DFT results

1. K8Cr4UO18(NO3)2 in P-1: r2SCAN meta-GGA atomic volume 16.0 Å³/atom
2. ordered LaSe₀.₂₅S₀.₇₅ in Pm-3m, cubic: r²SCAN+rVV10 atomic volume 26.0 Å³/atom
3. TiI₂Cl in Amm2, orthorhombic: r²SCAN+U+rVV10 atomic volume 34.1 Å³/atom
4. Ag₂Cu₂F₅ in Cm, monoclinic: r2SCAN meta-GGA atomic volume 13.1 Å³/atom
5. C₆ON₄ in P2₁/c, monoclinic: r²SCAN+rVV10 atomic volume 13.9 Å³/atom; vs expt.: volume 14.86 Å³/atom (100 K, diffraction)
6. Fe₂Ni in Cmcm, orthorhombic: r2SCAN meta-GGA atomic volume 11.6 Å³/atom
7. SrCuAu₄Ga₂ in R-3m, rhombohedral: r2SCAN meta-GGA atomic volume 19.6 Å³/atom
8. LiAgC₂ in P-6m2, hexagonal: r2SCAN meta-GGA atomic volume 16.4 Å³/atom
9. Mg₂AgAl₃ in R-3m, rhombohedral: r2SCAN meta-GGA atomic volume 18.2 Å³/atom
10. C7H11NNiO8 in P-1: r²SCAN+U+rVV10 atomic volume 8.9 Å³/atom
11. AgGaTe₃ in C2/c, monoclinic: r²SCAN+rVV10 atomic volume 28.5 Å³/atom
12. Ag2Au4Sn3 in C2/m: r2SCAN meta-GGA atomic volume 22.3 Å³/atom
13. AcMoO3 in Imma: r²SCAN+U atomic volume 14.0 Å³/atom
14. Pr₂Zn₅Pb in Cmcm, orthorhombic: r2SCAN meta-GGA atomic volume 21.3 Å³/atom; vs expt.: volume 21.17 Å³/atom (200 K, diffraction)
15. Ti₄CrC₅ in R-3m, rhombohedral: r2SCAN meta-GGA atomic volume 9.8 Å³/atom
16. La₅ZnAl₄ in P4/mmm, tetragonal: r2SCAN meta-GGA atomic volume 27.5 Å³/atom